DFT results

crystal	symmetry	case	functional	remark	result	expt.
Al4PAsSb2	P3m1, trigonal	-	DFT-PBEsol	-	theoretical density 3.749 g/cm3; mean nearest-neighbour (NN) spacing 2.503 angstrom; a-axis length 4.139 angstrom; unit-cell parameter c 13.66 angstrom; average Al-site bond length (4 nearest neighbors) 2.546 angstrom	-
tausonite (TiSrO3)	-	+3% uniaxial strain along [001], other dimensions held	PET-OMat-S (machine-learned potential)	without LO-TO splitting	maximum zone-center phonon frequency (no LO-TO splitting) 493 cm-1	unstrained TiSrO3 (cubic perovskite, Pm-3m): highest zone-centre phonon 544 cm⁻¹ (single crystal, 300 K, infrared ellipsometry)